LAK gives AlYLa₂O₆ (space group #123) a calculated smallest direct gap of 2.306 eV.
SevenNet-0 (machine-learned potential) predicts that cubic Ca₃NAs has a cell volume per atom of 21.6 Å^3/atom. In the lab, Ca3NAs (Pnma) shows a volume of 21.45 Å³/atom (diffraction).
r2SCAN+rVV10 gives BAs (space group P63/mmc) (remark: doubtful: the gap is so narrow that the bands may be crossed or inverted) a calculated band gap E_g of 0.06 eV. Experiment gives BAs (cubic, F-43m) a band gap of 1.81 eV.
vdW-DF-C09 gives InGa3O6 (space group Cm) (+3.6% biaxial strain in the (100) plane, other dimensions held) a CBM effective mass of 0.14 m0.
DFT-PBE predicts that half-Heusler SnNiHf (space group #216) (-3% uniaxial deformation along [111]) has a cell volume per atom of 18.8 Å^3/atom. As measured, unstrained SnNiHf (F-43m) has a volume of 18.76 Å³/atom (diffraction).
DFT-PBE predicts that TiLi2 (space group P63/mmc) (remark: doubtful) has a density of states N(E) averaged over approximately E_F ± 0.4 eV of 0.882 states/eV per atom and a largest local magnetic moment (spin contribution) of 1.437 Bohr magnetons.
DFT-r2SCAN gives ordered Ga₀.₅Sc₀.₅N (space group #156) (at the lattice parameters of GaAlN₂) a lowest q = 0 optical phonon frequency ν_opt (minus sign if imaginary) of 113.2 cm^-1.
PET-MAD-S 1.6 (machine-learned potential) gives SbNbAs₂Br₂ (space group #187) (remark: doubtful: it includes the strain energy of another functional's geometry) a ΔE_f of -0.22 eV per atom.
DFT-PBEsol gives a sheet of MoSe2 (+2% biaxial strain in its plane) an E_vac − E_CBM of 4.06 eV.
DFT-r2SCAN gives PbRuSr₂O₆ (space group #87) a density of states N(E) averaged over approximately E_F ± 0.2 eV of 0.183 states/eV per atom, a spin polarization P close to the Fermi level of 10.84 % and a largest local magnetic moment (spin contribution) of 1.964 Bohr magnetons.
DFT-PBEsol predicts that In₂Ag₂Si (space group #8) (at 8 GPa) has a calculated band gap E_g of 0.00 eV.
PET-OMat-S (machine-learned potential) gives Sn₂Si₂CGe₃ (space group #160) an incompressibility of 60 GPa.
MACE-MPA-0 (machine-learned potential) gives ordered Sn₀.₅Si₀.₅Se₂ (space group #82) a lowest q = 0 optical phonon frequency ν_opt (minus sign if imaginary) of 45.97 cm^-1.
DFT-r2SCAN gives ordered Ga₀.₅In₀.₅N (space group #8) a CBM effective mass of 0.07 m0.
rev-vdW-DF2 gives Cr₂OSI₂ (space group #25) a cell volume per atom of 22.9 Å^3/atom.
Stillinger-Weber (force field) predicts that a 2D form of ordered W₀.₅Mo₀.₅Te₂ (+6% uniaxial strain along the shortest lattice vector, other dimensions fixed) has an E_strain of 32.86 meV per atom and a 2D uniaxial stress σ (positive in tension) of 4.544 N/m.
DFT-PBE gives ordered LiTa₀.₅Nb₀.₅S₃ (space group #146) a cell volume per atom of 19.5 Å^3/atom.
DFT-PBE predicts that Cu₂SbBr (space group #166) has a density of states N(E) averaged over approximately E_F ± 0.2 eV of 0.347 states/eV per atom and a mean magnitude of the group velocity on the Fermi surface of 6.712 10⁵ m/s.
DFT-PBEsol gives HfCdO₃ (space group #161) (at the lattice parameters of ZnHfO₃) (remark: without LO-TO splitting) a top zone-centre optical mode of 884 cm^-1.
DFT-PBEsol predicts that SnZrPb₂Se₆ (space group #8) has a direction-averaged hole mass m_h (harmonic mean) of 0.800 m0.
DFT-PBEsol predicts that NiCo₈W₂Ta (space group #25) has a total magnetic moment per atom of 0.00 μ_B/atom.
DFT-PBE gives Ir₂B₃ (space group #12) (+1.5% uniaxial deformation along [001]) a calculated band gap E_g of 0.00 eV.
DFT-PBE predicts that Sn2AuIn (space group Fm-3m) (remark: doubtful) has a density of states N(E) averaged over approximately E_F ± 0.2 eV of 0.412 states/eV per atom and a mean magnitude of the group velocity on the Fermi surface of 7.727 10⁵ m/s.
DFT (LDA) predicts that In3P2Sb (space group P3m1) (+1% biaxial strain in the (0001) plane) has a calculated band gap E_g of 0.00 eV.